First-principles data

crystal & space group & system & functional & volume per atom [Å^3/atom] & measured \\
\hline
CdZn₂Se₃ & P3m1 & pressurized to 1.5 GPa & r²SCANh & 24 & - \\
SrP₄ & P2₁/c & - & HSE06 & 25 & - \\
SrPb₂Te₃ & P3̄m1 & - & HSE06 & 36 & - \\
cubic CaZrF6 & Fm-3m & +2.4% biaxial strain in the (001) plane & r2SCAN & 20 & - \\
Pd₂Te₂IBr₃ & Pm & - & rVV10 & 28 & - \\
ordered Ga₀.₈Al₀.₂N & I4̄ & - & PET-OMat-S+D3(BJ) (machine-learned potential) & 11 & - \\
ordered GeS₀.₅Te₀.₅ & R3m & pressurized to 2 GPa & LDA & 21 & - \\
Cs₂KRhH₆ & Fm3̄m & - & HSE06 & 17 & - \\
InGaP2 & P-4m2 & 3 + 3 superlattice & r2SCAN & 23 & - \\
InAlAsSb & Pmm2 & - & r2SCAN & 29 & - \\
Ta₇Pt & I4/mmm & [100] axis strained uniaxially by -0.5% & HSE06 & 17 & - \\
V₂MoAl & Ama2 & - & HSE06 & 14 & - \\
Hf₃PtSe₈ & P3̄m1 & - & HSE06+D3(BJ) & 23 & - \\
ordered Sc₀.₂₅Al₀.₇₅N & Amm2 & ε_biax = +1% in the (010) plane & r2SCAN & 12 & - \\
Na₃AuO & Pm3̄m & ε_biax = +2% in the (001) plane & MACE-MPA-0 (machine-learned potential) & 21 & - \\
CdI2-type ZrTe₂ & - & - & rVV10 & 31 & - \\
GdMoN3 & Cmcm & - & PBEsol & 14 & - \\
TiTaSi2 & Pmc21 & - & TPSS & 15 & - \\
Pb₇Sn₃ & C2/m & ε_biax = -2% in the (001) plane & r2SCAN & 30 & - \\
Ti₄N₅ & I4/m & - & PBEsol & 10 & - \\
IrGe & Pnma & - & r2SCAN & 16 & volume 15.37 Å³/atom (diffraction) \\
MoAl & Pm-3m & - & r2SCAN & 15 & - \\
Cs₂SrZnBi₂ & P4̄m2 & - & PBEsol & 41 & - \\
HfZrLi2 & P4mm & - & WC & 21 & - \\